Calculated properties

We ran PBEsol on orthorhombic Hf3ZrO8 (space group Amm2, orthorhombic) (remark: without LO-TO splitting) and found that its highest zone-center phonon is 680 cm⁻¹. We ran PBE on GeSiO4 (space group Cmmm) (-2% uniaxial strain along [100]) (remark: without LO-TO splitting) and found that its highest zone-center phonon is 868 cm⁻¹. When orthorhombic CdCoF4 (space group Cmmm, orthorhombic) is calculated with vdW-DF-cx (remark: without LO-TO splitting), the highest zone-center phonon is 483 cm⁻¹. We ran PBE on rock-salt PbTe (space group Fm-3m, cubic) (+2% uniaxial strain along [001]) (remark: without LO-TO splitting) and found that its highest zone-center phonon is 26 cm⁻¹. As measured, unstrained PbTe (Fm-3m) has a highest zone-centre phonon of 31.7 cm⁻¹ (a transverse optical mode, at 300 K).